Relaxed structures from a DFT study of Cu on Ti's site in Pb2ZrTiO6 (R3m)

They can include metastable forms and reference structures, such as a clean host or a free molecule. Learned potentials proposed many of the starting structures, and made any amorphous part.

A periodic cell (1 Cu, 36 O, 12 Pb, 5 Ti and 6 Zr atoms, charge -3), relaxed in DD-RSH-CAM with forces of up to 0.13 eV/Å left:
60
Lattice="5.7339 -6.621 -4.7477 -2.867 8.2762 -4.7477 5.7339 6.621 4.7477" pbc="T T T"
Pb 2.847 1.671 -9.309
O 4.388 2.307 -7.721
Pb 2.624 4.904 -7.124
Cu 3.248 1.907 -5.518
O 7.115 5.711 -5.367
O 4.362 0.43 -5.293
O 2.504 3.597 -5.276
O 4.318 5.773 -5.279
O 1.472 5.986 -5.289
O 5.745 -1.803 -5.202
Pb 3.144 -1.544 -4.83
Pb 0.22 3.113 -4.825
Pb 5.762 3.398 -4.704
Zr 5.838 -0.005 -3.861
Zr 8.681 4.852 -3.916
Zr 2.832 5.019 -3.805
O 8.468 6.579 -3.001
O 7.107 9.046 -3.021
O 1.543 9.16 -2.961
O 4.274 -0.9 -2.898
O 7.306 -0.927 -2.868
O 5.633 1.731 -2.895
O 4.314 4.048 -2.892
O 7.034 4.06 -2.901
O 2.785 6.798 -2.871
O 3.008 -3.245 -2.786
O 1.323 4.044 -2.837
O 4.226 9.073 -2.79
Pb 6.209 6.917 -2.472
Pb 8.914 1.567 -2.443
Pb 3.07 1.694 -2.43
Pb -0.229 6.841 -2.449
Pb 2.644 11.451 -2.424
Ti 2.822 -1.653 -1.493
Ti 8.54 -1.664 -1.462
Ti 0.041 3.328 -1.482
Ti 5.791 3.373 -1.494
Ti 2.894 8.207 -1.501
O 2.997 0.028 -0.634
O 8.579 -0.029 -0.584
O 1.425 2.442 -0.59
O 4.298 2.503 -0.644
O 7.093 2.501 -0.559
O 10.012 2.464 -0.576
O 1.353 7.479 -0.617
O 2.757 9.924 -0.614
O 5.661 4.908 -0.497
O 6.91 7.523 -0.458
O 4.351 12.427 -0.522
O 4.096 7.419 -0.442
Pb 5.566 -0.052 -0.042
Pb 2.982 5.032 0.013
Zr 2.843 1.711 0.793
Zr 8.474 1.715 0.84
Zr 5.816 6.534 0.92
O 2.969 3.412 1.842
O 7.317 5.726 1.909
O 4.191 5.767 1.888
O 5.602 8.316 1.899
O 4.328 10.696 1.984

A periodic cell (1 Cu, 36 O, 12 Pb, 5 Ti and 6 Zr atoms, charge +1), relaxed in DD-RSH-CAM:
60
Lattice="5.7339 -6.621 -4.7477 -2.867 8.2762 -4.7477 5.7339 6.621 4.7477" pbc="T T T"
O 4.173 2.379 -7.564
Pb 3.146 4.966 -7.086
Cu 2.864 1.685 -6.373
O 5.635 -1.614 -5.353
O 7.241 5.848 -5.423
O 4.308 1.085 -5.279
O 1.442 5.781 -5.261
O 3.399 3.628 -5.208
O 4.357 6.08 -5.205
Pb 5.204 2.952 -4.414
Zr 8.471 4.799 -4.042
Zr 5.76 -0.135 -3.869
Zr 2.781 5.051 -3.727
O 6.828 3.811 -3.347
O 8.709 6.496 -3.037
O 4.361 8.999 -3.029
O 4.183 -0.914 -2.883
O 7.236 -0.894 -2.854
O 5.478 1.63 -2.781
O 1.282 4.12 -2.848
O 2.867 6.773 -2.76
O 7.295 8.984 -2.786
O 1.532 9.075 -2.796
O 4.278 4.038 -2.721
Pb -0.399 6.42 -2.54
Pb 2.72 1.414 -2.422
Pb 8.692 1.635 -2.416
Pb 5.758 6.878 -2.417
Ti 2.949 -1.727 -1.482
Ti 8.645 -1.634 -1.463
Ti 0.049 3.265 -1.49
Ti 2.731 8.24 -1.469
Ti 5.637 3.28 -1.368
O 3.092 9.956 -0.75
O 8.755 0.057 -0.633
O 7.171 2.488 -0.645
O 10.048 2.53 -0.591
O 5.812 4.938 -0.585
O 4.351 7.514 -0.588
O 7.273 7.52 -0.595
O 4.344 12.413 -0.627
O 2.833 -0.018 -0.549
O 1.408 2.514 -0.533
O 4.319 2.559 -0.356
O 1.421 7.658 -0.371
Pb 2.932 14.669 -0.05
Pb 5.91 0.006 -0.014
Pb 2.935 4.827 0.03
Pb 8.559 4.981 0.002
Pb 5.608 9.875 -0.037
Zr 5.727 6.628 0.824
Zr 8.761 1.679 0.86
Zr 2.882 1.559 0.953
O 4.23 5.716 1.774
O 4.298 10.651 1.783
O 2.719 3.352 1.944
O 8.544 3.41 1.861
O 7.268 5.814 1.857
O 5.737 8.35 1.908
Pb 5.901 3.283 2.226

A periodic cell (1 Cu, 36 O, 12 Pb, 5 Ti and 6 Zr atoms, charge +1, net moment 2 μB), relaxed in DD-RSH-CAM with forces of up to 0.12 eV/Å left:
60
Lattice="5.7339 -6.621 -4.7477 -2.867 8.2762 -4.7477 5.7339 6.621 4.7477" pbc="T T T"
O 4.242 2.433 -7.695
Pb 3.195 4.88 -7.149
Cu 2.935 1.724 -6.374
O 5.649 -1.612 -5.353
O 7.213 5.852 -5.396
O 1.43 5.784 -5.255
O 4.583 1.099 -5.239
O 3.421 3.566 -5.209
O 4.339 6.043 -5.19
Pb -2.819 8.207 -4.699
Pb 5.26 2.963 -4.382
Zr 8.505 4.896 -4.042
Zr 5.721 -0.13 -3.844
Zr 2.763 5.017 -3.777
O 6.88 3.836 -3.362
O 8.768 6.53 -2.96
O 4.303 9.004 -3.025
O 7.213 -0.957 -2.85
O 4.167 -0.924 -2.883
O 1.287 4.111 -2.856
O 7.247 9.013 -2.904
O 2.98 6.724 -2.769
O 1.528 9.02 -2.758
O 5.588 1.644 -2.719
O 4.329 4.08 -2.737
Pb 2.612 1.386 -2.463
Pb -0.336 6.506 -2.499
Pb 5.548 6.756 -2.49
Pb 8.544 1.688 -2.446
Ti 2.943 -1.723 -1.471
Ti 8.634 -1.634 -1.471
Ti 0.01 3.268 -1.508
Ti 2.772 8.237 -1.468
Ti 5.622 3.32 -1.365
O 8.616 0.072 -0.654
O 7.196 2.596 -0.657
O 3.108 9.949 -0.715
O 2.863 -0.014 -0.583
O 1.398 2.526 -0.558
O 10.013 2.565 -0.595
O 5.818 4.999 -0.591
O 4.43 7.529 -0.599
O 4.352 12.378 -0.617
O 7.279 7.554 -0.468
O 4.353 2.598 -0.342
O 1.592 7.536 -0.343
Pb 5.936 -0.059 -0.07
Pb 2.782 4.824 0.013
Pb 8.535 4.865 0.025
Pb 5.545 9.881 -0.021
Zr 8.714 1.654 0.844
Zr 2.955 1.564 0.915
Zr 5.614 6.572 0.885
O 8.498 3.429 1.839
O 4.141 5.691 1.81
O 7.24 5.844 1.85
O 4.316 10.637 1.768
O 2.713 3.333 1.948
O 5.743 8.341 1.912
Pb 5.892 3.232 2.253

A periodic cell (36 O, 12 Pb, 6 Ti and 6 Zr atoms), relaxed in DD-RSH-CAM with forces of up to 0.11 eV/Å left:
60
Lattice="5.7339 -6.621 -4.7477 -2.867 8.2762 -4.7477 5.7339 6.621 4.7477" pbc="T T T"
O 4.211 2.472 -7.639
Ti 2.839 1.659 -6.228
O 5.733 -1.657 -5.329
O 4.285 0.829 -5.329
O 2.887 3.31 -5.313
O 1.397 5.817 -5.286
O 4.285 5.808 -5.332
O 7.125 5.796 -5.303
Pb 5.718 3.331 -4.718
Pb -2.804 8.289 -4.724
Pb 2.963 8.26 -4.734
Zr 5.684 0.006 -3.852
Zr 2.854 4.952 -3.852
Zr 8.588 4.976 -3.872
O 4.178 -0.856 -2.862
O 7.2 -0.885 -2.889
O 5.745 1.763 -2.874
O 1.348 4.109 -2.862
O 4.412 4.132 -2.874
O 7.111 4.074 -2.884
O 2.92 6.735 -2.879
O 8.651 6.727 -2.883
O 7.251 9.047 -2.871
O 1.534 9.062 -2.854
O 4.224 9.102 -2.894
Pb 5.921 -3.325 -2.409
Pb 2.719 1.539 -2.419
Pb 8.487 1.714 -2.387
Pb -0.09 6.557 -2.392
Pb 5.667 6.623 -2.388
Pb 2.979 11.51 -2.397
Ti 2.907 -1.688 -1.477
Ti 8.636 -1.639 -1.475
Ti -0.022 3.303 -1.487
Ti 5.676 3.307 -1.481
Ti 2.822 8.259 -1.486
O 2.814 0.008 -0.577
O 8.538 -0.008 -0.566
O 1.392 2.486 -0.579
O 4.305 2.512 -0.55
O 7.144 2.498 -0.587
O 10.02 2.49 -0.59
O 5.741 4.977 -0.575
O 1.457 7.452 -0.561
O 4.302 7.469 -0.588
O 7.185 7.462 -0.576
O 2.892 9.934 -0.585
O 4.298 12.426 -0.592
Pb 2.773 4.941 0.026
Pb 8.508 4.996 0.019
Pb 5.707 9.905 0.023
Zr 2.913 1.632 0.882
Zr 8.64 1.669 0.888
Zr 5.655 6.605 0.889
O 7.232 5.82 1.848
O 2.776 3.399 1.859
O 8.524 3.435 1.871
O 4.171 5.731 1.893
O 5.751 8.384 1.855
O 4.389 10.733 1.86

A periodic cell (1 Cu, 36 O, 12 Pb, 5 Ti and 6 Zr atoms, charge +1, net moment 2 μB), relaxed in HSE06:
60
Lattice="5.7339 -6.621 -4.7477 -2.867 8.2762 -4.7477 5.7339 6.621 4.7477" pbc="T T T"
O 4.211 2.429 -7.681
Pb 3.161 4.864 -7.166
Cu 2.91 1.712 -6.364
O 5.651 -1.603 -5.357
O 7.213 5.854 -5.382
O 1.431 5.784 -5.262
O 1.58 0.96 -5.202
O 4.562 1.096 -5.242
O 3.417 3.574 -5.218
O 4.336 6.054 -5.156
Pb 5.27 2.969 -4.412
Zr 8.52 4.886 -4.038
Zr 5.726 -0.126 -3.847
Zr 2.769 5.027 -3.784
O 6.886 3.828 -3.358
O 4.274 9.019 -3.032
O 4.166 -0.921 -2.881
O 1.296 4.102 -2.858
O 8.76 6.512 -2.935
O 7.224 8.996 -2.878
O 7.206 -0.953 -2.841
O 2.964 6.724 -2.752
O 5.575 1.642 -2.715
O 4.326 4.078 -2.738
O 1.502 9.022 -2.742
Pb 2.621 1.402 -2.485
Pb 8.557 1.677 -2.479
Pb -0.329 6.526 -2.509
Pb 5.574 6.759 -2.514
Ti 2.935 -1.713 -1.472
Ti 8.627 -1.649 -1.462
Ti 0.015 3.271 -1.505
Ti 2.77 8.24 -1.472
Ti 5.633 3.315 -1.374
O 8.628 0.077 -0.657
O 7.21 2.591 -0.657
O 3.126 9.954 -0.719
O 2.855 -0.004 -0.57
O 10.028 2.56 -0.579
O 5.854 5.011 -0.61
O 4.442 7.536 -0.598
O 4.344 12.396 -0.595
O 1.41 2.537 -0.537
O 4.368 2.609 -0.321
O 1.587 7.549 -0.323
Pb 5.92 -0.056 -0.098
Pb 2.784 4.835 -0.004
Pb 8.539 4.875 0.002
Pb 5.56 9.861 -0.042
Pb 2.906 14.799 0.026
Zr 8.704 1.651 0.838
Zr 2.932 1.569 0.916
Zr 5.63 6.568 0.876
O 8.488 3.419 1.848
O 4.151 5.685 1.802
O 4.316 10.614 1.776
O 7.241 5.827 1.862
O 5.763 8.325 1.924
O 2.701 3.333 1.964
Pb 5.893 3.225 2.23

A periodic cell (1 Cu, 36 O, 12 Pb, 5 Ti and 6 Zr atoms, charge -2, net moment 1 μB), relaxed in HSE06 with forces of up to 0.11 eV/Å left:
60
Lattice="5.7339 -6.621 -4.7477 -2.867 8.2762 -4.7477 5.7339 6.621 4.7477" pbc="T T T"
O 4.222 2.411 -7.581
Pb 2.882 4.897 -7.091
Cu 2.914 1.687 -6.263
O 7.106 5.72 -5.353
O 5.871 -1.717 -5.284
O 4.352 0.563 -5.276
O 2.753 3.488 -5.264
O 1.382 5.86 -5.257
O 4.275 5.852 -5.315
Pb 2.92 -1.406 -4.802
Pb 0.296 3.213 -4.823
Pb 5.76 3.303 -4.726
Pb 8.549 8.257 -4.692
Zr 8.668 4.881 -3.908
Zr 5.75 -0.004 -3.836
Zr 2.905 4.989 -3.82
O 8.466 6.63 -2.978
O 7.128 9.049 -2.972
O 7.324 -0.851 -2.883
O 5.681 1.741 -2.883
O 7.117 3.998 -2.921
O 1.39 4.06 -2.85
O 4.419 4.112 -2.864
O 2.805 6.773 -2.862
O 1.514 9.115 -2.888
O 4.212 9.062 -2.902
O 4.252 -0.918 -2.843
Pb 6.015 6.84 -2.483
Pb 2.871 1.613 -2.402
Pb 8.629 1.663 -2.418
Pb -0.087 6.605 -2.355
Ti 2.87 -1.683 -1.482
Ti 8.597 -1.641 -1.494
Ti 0.014 3.306 -1.493
Ti 5.721 3.359 -1.485
Ti 2.89 8.225 -1.486
O 2.894 0.028 -0.583
O 8.631 -0.005 -0.599
O 1.424 2.432 -0.588
O 7.139 2.439 -0.626
O 4.297 2.528 -0.566
O 10.027 2.503 -0.593
O 5.799 4.943 -0.552
O 1.441 7.48 -0.553
O 2.86 9.935 -0.62
O 4.26 12.464 -0.591
O 4.258 7.451 -0.544
O 7.113 7.504 -0.54
Pb 5.703 0.018 0.014
Pb 2.835 4.934 0.009
Zr 8.544 1.761 0.843
Zr 2.835 1.625 0.881
Zr 5.733 6.615 0.869
O 2.797 3.4 1.849
O 8.564 3.42 1.936
O 4.26 5.687 1.876
O 7.305 5.84 1.854
O 5.707 8.38 1.857
O 4.408 10.78 1.951
Pb 5.677 3.269 2.331

A periodic cell (1 Cu, 36 O, 12 Pb, 5 Ti and 6 Zr atoms, charge -2, net moment 1 μB), relaxed in DD-RSH-CAM with forces of up to 0.11 eV/Å left:
60
Lattice="5.7339 -6.621 -4.7477 -2.867 8.2762 -4.7477 5.7339 6.621 4.7477" pbc="T T T"
Pb 2.908 1.635 -9.402
O 4.331 2.404 -7.704
Pb 2.896 4.922 -7.067
Cu 2.812 1.681 -6.253
O 7.186 5.791 -5.357
O 5.693 -1.678 -5.31
O 4.353 0.842 -5.294
O 3.012 3.516 -5.264
O 1.441 5.843 -5.32
O 4.33 5.885 -5.306
Pb 5.428 3.224 -4.806
Pb 2.836 -1.499 -4.75
Zr 5.72 0.008 -3.873
Zr 8.526 4.861 -3.898
Zr 2.826 5.004 -3.818
O 8.712 6.619 -2.999
O 4.179 -0.835 -2.901
O 7.251 -0.842 -2.876
O 5.703 1.759 -2.904
O 1.339 4.079 -2.87
O 4.354 4.088 -2.863
O 2.905 6.786 -2.88
O 1.553 9.083 -2.891
O 4.259 9.083 -2.91
O 7.25 9.059 -2.865
O 7.064 4.096 -2.81
Pb -0.316 6.766 -2.451
Pb 8.616 1.616 -2.373
Pb 2.861 1.69 -2.379
Pb 5.787 6.684 -2.324
Ti 2.877 -1.653 -1.496
Ti 8.622 -1.654 -1.483
Ti -0.005 3.35 -1.465
Ti 5.755 3.331 -1.514
Ti 2.825 8.231 -1.496
O 2.847 0.002 -0.612
O 8.622 0.016 -0.593
O 1.434 2.505 -0.601
O 4.295 2.451 -0.627
O 7.142 2.457 -0.584
O 10.043 2.481 -0.595
O 4.271 7.43 -0.579
O 1.476 7.453 -0.553
O 2.928 9.92 -0.62
O 4.351 12.368 -0.61
O 5.654 4.896 -0.541
O 7.077 7.267 -0.521
Pb 5.821 0.035 0.02
Pb 2.86 5.031 0.036
Pb 5.706 9.931 0.055
Zr 2.93 1.698 0.855
Zr 8.645 1.695 0.883
Zr 5.732 6.627 0.901
O 4.38 10.675 1.84
O 2.849 3.422 1.872
O 8.624 3.421 1.87
O 7.211 5.694 1.884
O 4.165 5.755 1.858
O 5.709 8.365 1.868
Pb 5.815 3.292 2.353
